{"formula": "Ge6SSe4Te", "sg": "P1, #1", "case": "neutral missing germanium atom (site 6 of 6), pure-element reservoirs, 24-atom supercell", "xc": "HSE", "remark": "doubtful: it includes the strain energy of another functional's geometry", "ΔE_f [eV]": 0.03}
{"formula": "BaCa4Se5", "sg": "C2/m", "xc": "GGA-PBEsol", "remark": "doubtful", "conduction-band effective mass [m0]": 0.39}
{"formula": "PtPd8Sn2", "sg": "Immm", "case": "(001) surface, 5.9 Å film", "xc": "GGA-PBEsol", "surface energy γ [J m-2]": 1.60}
{"formula": "InGaSSe", "sg": "Pmn21", "case": "(100) surface, 7.7 Å film", "xc": "GGA-PBEsol", "conduction band minimum below the vacuum level [eV]": 4.60}
{"formula": "ScZr4N5", "sg": "I4/m", "xc": "PET-MAD-S 1.6 (machine-learned potential)", "ΔE_f [eV per atom]": -2.06}
{"formula": "chromium manganese cobalt silicide CrMnCoSi", "sg": "F-43m, #216", "case": "(110) surface plane, 5.9 Å slab", "xc": "r²SCAN", "surface energy γ [J m-2]": 1.57}
{"formula": "AuCd-type NbPt", "case": "(100) surface plane, 9.2 Å slab", "xc": "r²SCAN", "WF [eV]": 4.69}
{"formula": "intermetallic Ta2Al", "sg": "I4_1/amd, #141", "case": "(001) surface plane, 12.9 Å slab", "xc": "r²SCAN", "WF [eV]": 4.58}
{"formula": "cadmium aluminum tin oxide CdAl2SnO6", "sg": "P-3m1, #164", "xc": "r²SCAN", "a [Å]": 3.152, "lattice constant c [Å]": 13.70}
{"formula": "AlAsGaN", "sg": "P222_1, #17", "case": "neutral missing gallium atom, 32-atom host supercell", "xc": "r²SCAN", "maximum host-atom displacement [Å]": 0.583}
{"formula": "tantalum tungsten vanadium carbide Ta2WV3C6", "sg": "P-1, #2", "case": "chromium dopant on a vanadium site (site 2 of 2), 1 out of 6", "xc": "GGA-PBEsol", "D(E) averaged from about 0.4 eV below to about 0.4 eV above E_F [states/eV per atom]": 0.466, "spin polarization near E_F [%]": 2.81, "net spin magnetic moment per cell [Bohr magnetons]": 1.038, "maximum local spin moment [Bohr magnetons]": 1.208}
{"formula": "Hf4N2SZn", "sg": "P-6m2, #187", "case": "oxygen dopant on a nitrogen site, 1 out of 8", "xc": "GGA-PBEsol", "D(E) averaged from about 0.4 eV below to about 0.4 eV above E_F [states/eV per atom]": 0.329}
{"formula": "Ag3AsO4", "sg": "R3c, #161", "xc": "GGA-PBEsol", "theoretical E_gap [eV]": 0.20, "observed": "Ag3AsO4 (P-43n): band gap = 1.6 eV (powder)"}
{"formula": "fluorite-type In2Pt", "case": "rhodium dopant on an indium site, 1 out of 16", "xc": "r²SCAN", "a [Å]": 6.368, "average nearest-neighbor distance at the 4-coordinate dopant site [Å]": 2.733, "change in cell volume per atom [%]": -1.648}
{"formula": "Ba2O9Si3Sr", "sg": "R-3m, #166", "xc": "GGA-PBEsol", "hole conductivity effective mass (directional harmonic mean) [m0]": 1.698, "alloy formation enthalpy from the R-3m parent compounds BaSiO3 and SrSiO3 [meV atom⁻¹]": 11.77}
{"formula": "hafnium titanium niobium nitride HfTi4NbN6", "sg": "Pm, #6", "case": "neutral missing nitrogen atom (next to 1 Nb and 5 Ti), pure-element reservoirs, 24-atom supercell", "xc": "PET-MAD-S 1.6 (machine-learned potential)", "ΔE_f [eV]": 2.48}